DFT results

1. aluminium (Al) (No. 225): optB88-vdW longitudinal speed of sound 6.09 km/s, transverse speed of sound 2.89 km/s, Debye temperature 379 K; vs experimental value: longitudinal speed of sound 6374 m/s (293 K), transverse speed of sound 3.146 km/s (fcc, resonant ultrasound spectroscopy), Debye temperature 398 K (representative value)
2. spinel manganese thiochromite: BLYP longitudinal speed of sound 5.80 km/s, transverse speed of sound 3.20 km/s, Debye temperature 395 K
3. cadmium silicon diphosphide chalcopyrite: LAK longitudinal speed of sound 6.04 km/s, transverse speed of sound 3.39 km/s, Debye temperature 398 K; vs experimental value: Debye temperature 282 K (chalcopyrite)
4. B1 rubidium chloride: rev-vdW-DF2 longitudinal speed of sound 3.18 km/s, transverse speed of sound 1.74 km/s, Debye temperature 166 K; vs experimental value: longitudinal speed of sound 3.07 km/s (rock salt, 300 K, Hill average of single-crystal elastic constants, ultrasonic pulse), transverse speed of sound 1.65 km/s (298 K), Debye temperature 168 K (rocksalt, calorimetric, low-temperature limit)